Task: estimate the DFT-LDA result for a Zn_Al center (next to 2 Al, 3 Mg and 6 Zr) in Mg-Zr-Al compound MgZrAl in P-62m (1 in 9).
Answer: density of states within about 0.4 eV of the Fermi level 0.605 states/eV per atom

Q: What does HISS give for 9R-barium ruthenium trioxide in R-3m?
A: The density of states within about 0.4 eV of the Fermi level is 0.281 states/eV per atom.

Task: estimate the GGA-PBEsol result for a Sb_S center in Pt2SSe in P-4m2 (1 in 8).
Answer: substitution energy 1.88 eV

Q: What does PBEsol+DMFT give for a (001)-oriented surface of Mn-Pd-Au compound Mn2Pd3Au6 in C2/m (9.8 Å film)?
A: The theoretical band gap is 0.00 eV.

Task: estimate the r²SCAN result for a (100)-oriented surface of hafnium zirconium titanium oxide (HfZr2TiO8) in Imm2 (10.1 Å film) (remark: doubtful: a label or description may not fit the structure that was computed).
Answer: theoretical band gap 2.05 eV

Q: What does HSE12 give for a (110)-oriented surface of La-In-Ga compound La2InGa in Fm-3m (13.5 Å film)?
A: The work function is 3.18 eV.

Q: What does SevenNet-l3i5 (machine-learned potential) give for HfTiO4 in I41md?
A: The bulk modulus is 210 GPa.
In experiments on HfTiO4 (columbite-type (alpha-PbO2), disordered cations, Pbcn), the bulk modulus is 147 GPa (ceramic, 300 K, high-pressure x-ray diffraction).

Q: What does DFT-LDA give for the Mn-Fe-Au-Zn compound Mn3FeAu8Zn4 in Pm-3m (remark: doubtful: it includes the strain energy of another functional's geometry)?
A: The energy of formation is 0.00 eV per atom.